Computed values

| Formula | Symmetry | Case | Theory | Volume per atom [A^3/atom] | experimental value |
|---|---|---|---|---|---|
| ordered Ge0.25Si0.75O2 | Immm, #71 | +1.5% (001) biaxial strain | PBEsol | 8 | - |
| PbTiO2Te | P4/mmm, #123 | - | PBEsol | 18 | - |
| cubic GaAs | - | +1.5% (110) biaxial strain | MACE-MPA-0 (machine-learned potential) | 24 | unstrained GaAs (F-43m): volume = 22.59 Å³/atom (diffraction) |
| Na6ZnGe2 | C2/m, #12 | - | optB88-vdW | 25 | - |
| As | Cmce, #64 | pressure: 2 GPa | optB88-vdW | 24 | As (Cmce) at ambient pressure: volume = 22.43 Å³/atom (diffraction) |
| La2CoO4 | I4/mmm, #139 | +2.4% (001) biaxial strain | PBEsol | 13 | unstrained La2CoO4 (Cmce): volume = 13.50 Å³/atom (diffraction) |
| Nb4CN3 | P-6m2, #187 | - | MACE-MPA-0 (machine-learned potential) | 11 | - |
| Ba2HfTaO6 | P4/mmm, #123 | - | PET-MAD-S 1.6 (machine-learned potential) | 14 | - |
| Sr2ZrRuO6 | I4/m, #87 | -4.5% (001) biaxial strain | r2SCAN | 12 | - |
| HfSi3O8 | P2/m, #10 | - | PBEsol | 9 | - |
| SnSi3CGe3 | Cm, #8 | - | PBEsol | 19 | - |
| FeB-type TiSi | - | ε_[010] = +1%, uniaxial | PBE+rVV10L | 15 | - |
| zinc-blende AlAs | - | pressure: 4 GPa | MACE-MPA-0 (machine-learned potential) | 22 | AlAs (F-43m) at ambient pressure: volume = 22.67 Å³/atom (diffraction) |
| Pt6CoNiSi8 | Cm | +3% biaxial strain in the (001) plane | PBEsol | 15 | - |
| Sr3CuFe2O6 | P4/mmm, #123 | +0.8% (001) biaxial strain | PBEsol | 13 | - |
| ordered Ge0.5Si0.5O2 | P63mc, #186 | - | MACE-MPA-0 (machine-learned potential) | 19 | - |